According to rVV10, CsMnBr₃ in P6₃/mmc has a formation energy of -1.25 eV per atom. At the vdW-DF3-opt2 level, Heusler Cu₂MnIn shows a formation energy of 0.09 eV per atom. Measurements on Ba3Ta2Se9 (P21/c) find a band gap of 1.6 eV (monoclinic Ba3TM2Se9 type, powder, 298 K, UV-vis diffuse reflectance). At the G₀W₀@r²SCAN, plus r²SCAN's shift by spin-orbit coupling level, Ba₃Ta₂Se₉ in P2₁/c (after r2SCAN+rVV10 structural relaxation) shows a calculated Eg of 2.26 eV. Measurements on Li2CdGeS4 (Pmn21) find an optical gap of 3.1 eV (diffuse-reflectance spectroscopy). At the r²SCAN0 level, Li2CdGeS4 in Pmn21 shows a calculated Eg^dir of 4.49 eV. As measured, MnP4 (P-1) has a = 5.861, b = 5.104, c = 5.836 Å (diffraction, on the paper's own axes). According to PBEsol, 2-MnP₄ has a b lattice parameter of 5.773 angstrom, a lattice constant c of 5.810 angstrom, a unit-cell parameter α of 107.38 degrees, a beta of 115.89 degrees and a γ of 93.90 degrees. In experiments on TaMn2 (P63/mmc), the volume is 13.26 Å³/atom (diffraction). At the r²SCANh level, C14 TaMn₂ shows a V/N of 15.3 A^3/atom. Experiment gives Co2VGa (Fm-3m) a volume of 12.08 Å³/atom (diffraction). At the MACE-MPA-0 (a learned potential that was trained on PBE), at its own relaxed structure and not DFT's level, Co₂VGa in Fm-3m shows a V/N of 11.8 A^3/atom. Experiment gives TiBr4 (Pa-3) a cohesive energy of 3.13 eV per atom (heats of formation). According to r2SCAN, cubic TiBr₄ has a crystal cohesive energy of 3.38 eV per atom. Experiment gives LiBO2 (P21/c) a = 5.853, b = 4.346 Å (monoclinic, infinite BO2 chains, single crystal, P2_1/c setting, single-crystal XRD, on the paper's own axes). At the vdW-DF2 level, alpha-LiBO₂ shows an a-axis length of 5.770 angstrom, a b lattice parameter of 4.427 angstrom, a lattice constant c of 6.576 angstrom and a beta of 111.81 degrees. According to BLYP, tetragonal EuVO₄ in I4₁/amd has a formation energy of -2.90 eV per atom. As measured, LiYF4 (I41/a) has a C33 of 156 GPa (tetragonal, single crystal, 298 K), a C44 of 40.9 GPa (single crystal) and a C66 of 17.7 GPa (single crystal). According to vdW-DF3-opt2, YLF (LiYF₄) has a C33 of 164 GPa, a C44 of 38.3 GPa and a C66 of 22.8 GPa. As measured, CsGeB3O7 (Pna21) has a band gap of 5.76 eV. According to HSE06, CsGeB₃O₇ in Pna2₁ has a calculated Eg of 6.62 eV. Experimentally, RbF (Fm-3m) has a volume of 22.43 Å³/atom (diffraction). At the vdW-DF3-opt2 level, rock-salt RbF in Fm-3m shows a V/N of 22.1 A^3/atom. In experiments on Dy2O3 (Ia-3), the formation enthalpy is -1860 kJ/mol, or -3.86 eV/atom (C-type cubic (bixbyite), 298 K). At the HSE06+D3 level, cubic Dy₂O₃ shows a formation energy of -3.81 eV per atom. When YRh (Pm-3m) is measured, a = 3.41 Å (CsCl type, 298 K). According to HSE06, B2 YRh in Pm-3m has an a-axis length of 3.418 angstrom. According to r²SCAN+D4, BaMn₂P₂ in I4/mmm has a C33 of 92.8 GPa, a C44 of 30.6 GPa and a C66 of 42.9 GPa. Experimentally, TiPd3 (P63/mmc) has a formation enthalpy of -260 kJ/mol (powder, direct synthesis calorimetry). At the PET-OMATPES (a learned potential that was trained on r²SCAN), at its own relaxed structure and not DFT's level, D024 TiPd3 in P63/mmc shows a formation energy of -0.65 eV per atom. At the LAK level, SmAlO₃ perovskite shows a C33 of 408 GPa, a C44 of 151 GPa and a C66 of 149 GPa. At the PBE+D3 level, monoclinic Fe₄Al₁₃ shows a V/N of 13.9 A^3/atom. Experimentally, BaSnO3 (Pm-3m) has a band gap of 3.1 eV (perovskite). According to GLLB-SC, cubic BaSnO₃ in Pm-3m (at the r²SCAN equilibrium geometry) has a calculated Eg of 2.93 eV. In the lab, YCo3B2 (P6/mmm) shows a = 5.033, c = 3.038 Å (diffraction). According to revPBE+D3, YCo₃B₂ in P6/mmm has an a-axis length of 4.949 angstrom and a lattice constant c of 2.966 angstrom. In the lab, Na3AlF6 (P21/c) shows a formation enthalpy of -3312 kJ/mol (298 K, Kubaschewski's thermochemical tables). At the PET-OMATPES (a learned potential that was trained on r²SCAN), at its own relaxed structure and not DFT's level, cryolite (Na₃AlF₆) shows a formation energy of -3.42 eV per atom. As measured, RuSe2 (Pa-3) has a volume of 17.41 Å³/atom (diffraction). According to PBEsol, cubic RuSe₂ has a V/N of 17.3 A^3/atom. According to r²SCAN+rVV10, Ag2In2GeSe6 in Cc has a formation energy of -0.45 eV per atom. When RbI (Fm-3m) is measured, the formation enthalpy is -332 kJ/mol (298 K). At the r²SCAN0 level, rock-salt RbI in Fm-3m shows a formation energy of -1.79 eV per atom. According to HSE06 with spin-orbit coupling, rhombohedral CsGeCl₃ (after r2SCAN+rVV10 structural relaxation) has a calculated Eg^dir of 2.35 eV. At the B3LYP level, PbCl2-type BaBr₂ (after r2SCAN+rVV10 structural relaxation) shows a calculated Eg of 5.77 eV. In experiments on HoN (Fm-3m), the smallest direct gap is 1.48 eV (film, optical spectroscopy). At the r²SCANh level, HoN in Fm-3m (remark: 4f levels left out) shows a calculated Eg^dir of 1.37 eV. Experiment gives GaSb (F-43m) a formation enthalpy of -43.9 kJ/mol (zincblende, 300 K). According to PBEsol, zinc-blende GaSb in F-43m has a formation energy of -0.12 eV per atom. Experiment gives B4C (R-3m) a shear modulus of 184 GPa (B4C type), a Young's modulus of 441 GPa (rhombohedral, 293 K) and a Poisson's ratio of 0.207 (B4C type). At the optB88-vdW level, rhombohedral B4C in R-3m shows a shear modulus (isotropic average) of 179 GPa, a Young's modulus (isotropic average) of 425 GPa, an orientation-averaged Poisson's ratio of 0.186, a C11 of 499 GPa, a C12 of 108 GPa and a C13 of 72.6 GPa. Experiment gives NaB3O5 (P21/c) a formation enthalpy of -2.6476 eV/atom (monoclinic, 298 K). According to r²SCAN+D4, NaB3O5 in P21/c has a formation energy of -2.57 eV per atom. According to BLYP, K2PdSe10 in Pbam (remark: it relaxed far from the starting structure) has a calculated Eg of 1.20 eV.